Compound & Space group & Theory & Volume [Å³/atom] & observed \\
\hline
CaGeIr$_2$Si & I4mm, no. 107 & r²SCAN & 17.3 & - \\
CeK2Br4Cl2 & #12 & r2SCAN+rVV10 & 32.6 & - \\
InO$_6$RhTe & P-31c, no. 163 & r²SCAN & 11.7 & - \\
Co$_5$GaMg$_2$Si$_2$ & P4/mbm, no. 127 & r²SCAN & 12.6 & - \\
AlGa$_2$Ti & I-4m2, no. 119 & r²SCAN & 15.5 & - \\
Ti2RhAl & F-43m & r²SCAN & 15.2 & - \\
TlSn2VBr8 & P-1 & r2SCAN+U+rVV10 & 31.3 & - \\
AgCa$_2$Ge$_4$Pd$_3$ & P-4m2, no. 115 & r²SCAN & 19.2 & - \\
Br$_6$NpSc & C2/m, no. 12 & r2SCAN+rVV10 & 32.4 & - \\
Br$_4$Cl$_2$IrK$_2$ & C2/m, no. 12 & r2SCAN+rVV10 & 27.8 & - \\
Br$_5$CdCsRb$_2$ & I4/mcm, no. 140 & r2SCAN+rVV10 & 36.1 & - \\
Sr2CaRuO6 & Fm-3m & r²SCAN & 13.8 & - \\
Al$_3$Ca$_2$Pt$_4$Si & P-4m2, no. 115 & r²SCAN & 18.2 & - \\
F$_6$K$_2$O$_4$SSb$_2$ & P2$_1$/c, no. 14 & r²SCAN & 16.3 & volume 16.34 Å³/atom (diffraction) \\
Al$_4$AuBa$_2$Si$_3$ & P-4m2, no. 115 & r²SCAN & 22.0 & - \\
AlFeLi$_2$O$_4$ & Pc, no. 7 & r2SCAN+U & 10.6 & - \\
IrSnTcTi & F-43m, no. 216 & r²SCAN & 15.7 & - \\
GeSe & I4/m, no. 87 & r2SCAN+rVV10 & 27.9 & GeSe (Pnma): volume 22.91 Å³/atom (diffraction) \\
C$_{16}$H$_{20}$CuMo$_6$N$_6$O$_{22}$ & P-1, no. 2 & r2SCAN+rVV10 & 10.3 & - \\
C$_{17}$H$_{14}$N$_2$O$_4$ & P-1, no. 2 & r2SCAN+rVV10 & 9.0 & - \\
C$_5$H$_4$ClGeNOS & P2$_1$/c, no. 14 & r2SCAN+rVV10 & 13.2 & volume 13.65 Å³/atom (100 K, diffraction) \\
AgBr$_6$OsRb & C2, no. 5 & r2SCAN+rVV10 & 33.5 & - \\
Br$_8$PtZn$_2$ & C2/m, no. 12 & r2SCAN+rVV10 & 28.6 & - \\
NdOs$_2$ Laves phase & - & r²SCAN & 18.7 & - \\
SrAgPaS4 & Imma & r2SCAN+rVV10 & 24.4 & - \\
ordered Ba$_{0.5}$Sr$_{0.5}$CuO$_2$ & P4/mmm, no. 123 & r2SCAN+U & 14.1 & - \\
WCr & Imma & r²SCAN & 13.9 & - \\
La$_2$O$_6$W & C2/c, no. 15 & r²SCAN & 14.7 & La2O6W (Pmn21): volume 15.04 Å³/atom (298 K, diffraction) \\
Ag$_2$Cl$_6$Li & P2$_1$/c, no. 14 & r2SCAN+rVV10 & 22.3 & - \\
AuBa$_2$O$_4$ & I4/mmm, no. 139 & r²SCAN & 16.4 & - \\
KSr(CO3)2 & C2/c & r²SCAN & 15.0 & - \\
O$_{33}$PTa$_{12}$ & C2, no. 5 & r²SCAN & 13.6 & - \\